DFT results

At the SevenNet-0 (machine-learned potential) level, BaSrMgTeO6 [Cm] shows a volume of 13.5 Å³ per atom.
At the HSE level, AsCo5 [Cmmm] (remark: doubtful: the cell isn't fully relaxed) shows a volume of 12.1 Å³ per atom.
According to r²SCAN, ordered Cd0.25Mg0.75Se [Pmm2] has a volume of 26.9 Å³ per atom.
According to HSE, HfN2STi [I4mm] (+1% biaxial strain in the (001) plane) has a volume of 18.4 Å³ per atom.
At the HSE level, RuTi5 [Cmmm] (+3% uniaxial strain along [100]) shows a volume of 16.4 Å³ per atom.
According to r²SCAN, ordered CdS0.75Te0.25 [Cm] (-0.5% uniaxial strain along [100]) has a volume of 27.6 Å³ per atom.
As measured, unstrained AgAlO2 (P63/mmc) has a volume of 11.09 Å³/atom (diffraction). According to GGA-PBEsol, delafossite AgAlO2 [R-3m] (-1.5% biaxial strain in the (10-10) plane) has a volume of 10.7 Å³ per atom.
At the HISS level, CaOSrTe [P6_3mc] shows a volume of 28.0 Å³ per atom.
In experiments on unstrained VPt (P4/mmm), the volume is 14.08 Å³/atom (diffraction). At the HSE level, VPt [P4/mmm] (-2% uniaxial strain along [001]) shows a volume of 13.7 Å³ per atom.
According to r2SCAN+D3(BJ)-ATM, BaO3Ta [P4/mmm] has a volume of 13.6 Å³ per atom.
According to PET-OMat-S (machine-learned potential), Pb3SSe2SnTe [Pmm2] (-1% uniaxial strain along [100]) has a volume of 30.4 Å³ per atom.
According to GGA-PBEsol, C3Ca3Se [Cmmm] (+0.5% uniaxial strain along [010]) has a volume of 20.7 Å³ per atom.
At the PET-OMat-S (machine-learned potential) level, Ga2AlPSb2 [P3m1] shows a volume of 27.0 Å³ per atom.
At the r²SCAN level, CaPtSi3 [I4mm] shows a volume of 17.6 Å³ per atom.
According to GGA-PBEsol, Ca4Li2NPSe2 [I4/mmm] has a volume of 21.3 Å³ per atom.
At the HSE level, ordered Ba0.8Ca0.2Te [I4/mmm] (+1.6% biaxial strain in the (110) plane) shows a volume of 42.8 Å³ per atom.
At the PET-OMAD-S (machine-learned potential) level, Al2Si [P4/nmm] shows a volume of 16.2 Å³ per atom.
According to GGA-PBEsol, AlBa2O6Ta [Fm-3m] (+0.5% uniaxial strain along [001]) has a volume of 12.5 Å³ per atom.
At the r²SCAN level, Ta2W2Mo [I4mm] (+1% uniaxial strain along [100]) shows a volume of 16.6 Å³ per atom.
At the r²SCAN level, ordered FrMnBr0.5Cl2.5 [Amm2] (+1.6% uniaxial strain along [100]) (remark: not the ground state) shows a volume of 31.1 Å³ per atom.
At the HSE level, Au2InSn3 [P-4m2] shows a volume of 24.9 Å³ per atom.
According to vdW-DF-C09, AuMgRbS2 [Cmme] has a volume of 24.5 Å³ per atom.
According to PET-OMAD-S (machine-learned potential), Sc2Te2Se [Cc] has a volume of 27.3 Å³ per atom.
At the MACE-MPA-0 (machine-learned potential) level, HfW [P2_1/m] shows a volume of 18.6 Å³ per atom.